Compound & Symmetry & Case & Functional & Calculated largest spacing between adjacent energy levels near the Fermi level [eV] & Calculated gap between the highest occupied and lowest unoccupied levels [eV] & measured \\
\hline
Sn$_2$GeSi$_5$ & P$\bar{4}$2m & Ge-site Ga, 1-in-4 replacement & revTPSS & 0.246 & 0.000 & - \\
tetragonal lanthanum niobate & - & Nb-site Ti, 1-in-4 replacement & DFT-PBE & 3.973 & 0.000 & undoped LaNbO4 (monoclinic fergusonite, C2/c): band gap 4.35 eV (powder, UV-vis diffuse reflectance) \\
GeSnO$_4$ & Cmmm & - & DFT (r2SCAN) & 1.629 & 1.629 & - \\
WMoS$_4$ & - & neutral Mo on the W site in a sheet, supercell of 36 atoms & PBE0 & 2.909 & 2.909 & - \\